First-principles data

crystal & space group & system & theory & remark & result & experiment \\
\hline
hexagonal PdZrMg & P-62m & - & HSE & - & computed E_g 0.00 eV & - \\
Co2CuIn4 & C2/m & on the lattice of Co2CuAl4 & PBEsol+DMFT & - & computed E_g 0.00 eV & - \\
rhombohedral GaN & R3m & - & MACE-MPA-0 (machine-learned potential) & - & volume per atom 11.7 Å³/atom & GaN (P63mc): volume = 11.52 Å³/atom (diffraction) \\
cubic HgBe₃S₄ & P-43m & - & r²SCAN & - & computed E_g^dir 2.715 eV & - \\
tetragonal Pd₇VGe₂ & I4/mmm & - & GGA-PBEsol & - & volume per atom 15.3 Å³/atom & - \\
cubic VHf₃N & Pm-3m & - & r²SCAN & - & volume per atom 16.8 Å³/atom & - \\
Pt5PdS12 & C2/m & -0.8% uniaxial strain along [100] & CAM-B3LYP & - & computed E_g 3.66 eV & - \\
tetragonal NiRe₅ & P4/mmm & - & PET-OMat-S (machine-learned potential) & without LO-TO splitting & highest phonon wavenumber at q = 0 (without LO–TO splitting) 217 1/cm & - \\
Bi-I & - & ε_biax = +1% in the (10-10) plane & r²SCAN & - & unit cell dimension c 12.48 Å; ρ 9.346 g/cm3; average nearest-neighbor distance 3.067 Å; min. Bi–1NN distance 3.067 Å; first-shell Bi bond distance (max.) 3.660 Å; (10-10) out-of-plane strain -0.789 % & unstrained Bi (rhombohedral, R-3m): density = 9.8 g/cm³ (298 K); unstrained Bi (trigonal, R-3m): a = 4.55, c = 11.86 Å \\
monoclinic TiHf₃Ca₄O₁₁ & Pm & - & MACE-MPA-0 (machine-learned potential) & - & formation energy -3.31 eV atom⁻¹ & - \\
Fe3IrN & Pm-3m & - & PET-OMat-S (machine-learned potential) & - & lowest optical-branch frequency at the BZ center (negative for an imaginary mode) 108.2 1/cm & - \\
tetragonal SnHf₂ & I4/mmm & - & WC & doubtful: the average over energy may be far from the value at the Fermi level itself, and can even change the other way & DOS near E_F (about ±0.2 eV) 0.508 states/eV per atom & - \\